{"compound": "Be₃CH₂", "space_group": "P-62m, No. 189", "method": "HSE06 hybrid DFT", "calculated E_gap [eV]": 2.1}
{"compound": "kesterite-type Cu₂ZnGeSe₄", "method": "r2SCAN meta-GGA", "volume [Å3/atom]": 22, "measured": "Cu2ZnGeSe4 (I-42m): volume = 21.73 Å³/atom (diffraction)"}
{"compound": "SbSI", "space_group": "Pnma, No. 62", "method": "HSE06 with spin-orbit coupling", "minimum direct gap minus fundamental gap from HSE06 with spin-orbit coupling [eV]": 0.16, "HSE06 band gap reduction due to spin-orbit coupling [eV]": 0.24}
{"compound": "NiSeO₃", "space_group": "Pnma, No. 62", "method": "r2SCAN+U", "ρ_calc [g/cc]": 5.59}